Simulation summary

With DFT-PBEsol, we obtain for K6PbGeSe6 (space group Cm) (remark: doubtful) a hole mass (harmonic mean over directions) of 0.732 m_e.

With AM05, we obtain for SrTa2O6 (space group C2/m) a theoretical band gap of 4.17 eV. In the lab, SrTa2O6 (phase not stated) shows a band gap of 4.4 eV (powder).

Calculations on Te (space group R-3) with DFT-r2SCAN yield a theoretical band gap of 0.83 eV. When Te (P3121) is measured, the band gap is 0.32 eV (298 K).

Calculations on BeAg2PbS4 (space group I-4) with PET-OMAD-S (machine-learned potential) yield a shear modulus (Hill average) of 17.09 GPa, a Young's modulus (Hill average) of 46.96 GPa, an elastic constant C11 of 81.43 GPa, an elastic constant C12 of 57.52 GPa, an elastic constant C13 of 54.73 GPa and an elastic constant C33 of 67.83 GPa.

With DFT-PBEsol, we obtain for HfSnO4 (space group C2/c) (biaxial ε_∥ = -0.75%, (100) plane) a lowest optical phonon at the zone centre (negative if imaginary) of 117.0 cm⁻¹, a mean electronic relative permittivity of 5.019 and a long-wavelength refractive index (mean over directions) of 2.240.

Calculations on Si5C (space group P3m1) with DFT-PBEsol (remark: without LO-TO splitting) yield a highest zone-center phonon frequency of 719 cm-1.

Calculations on RhPtGe (space group F-43m) with DFT-PBEsol (remark: without LO-TO splitting) yield a highest zone-center phonon frequency of 248 cm-1.

Calculations on WCdAl2 (space group I4/mmm) with DFT-r2SCAN yield a density of states within about 0.4 eV of the Fermi level of 0.122 states/eV per atom and a highest zone-centre vibration of the computed cell of 350.4 cm⁻¹.

With HSE03, we obtain for tau-MnAl (space group P4/mmm) (-1.6% biaxial strain in the (110) plane) (remark: doubtful; without LO-TO splitting) a highest zone-center phonon frequency of 278 cm-1.

Calculations on In4AlGaAs4Sb2 (space group P1) with DFT-r2SCAN yield a volume of 28.5 Å³/atom.

With DFT-PBEsol, we obtain for LiInS2 (space group R3m) a theoretical band gap of 0.68 eV. Experimentally, LiInS2 (orthorhombic wurtzite-type (beta-NaFeO2 type), Pna21) has a band gap of 3.72 eV (single crystal, 80 K, optical absorption edge).

With DFT-PBEsol, we obtain for Sr3AgPd2Zn3Ga3 (space group Cm) (remark: doubtful: it relaxed to a cell whose proportions differ from the given one's by over 8%) a volume of 22.6 Å³/atom.

With DFT-HSE06, we obtain for CoNi2Ga3 (space group P4/mmm) (at 2 GPa) a density of states within about 0.2 eV of the Fermi level of 0.239 states/eV per atom.

Calculations on CsYS2 (space group R-3m) with DD-PBE0 yield a theoretical smallest direct gap of 4.205 eV.

Calculations on LaCeIr2Ga6 (space group Amm2) (+1% biaxial strain in the (001) plane) with DFT-HSE06 yield a theoretical band gap of 0.00 eV.

With DFT-PBEsol, we obtain for YNi2B2C (space group I4/mmm) (biaxial ε_∥ = -2.4%, (100) plane) a volume of 10.3 Å³/atom.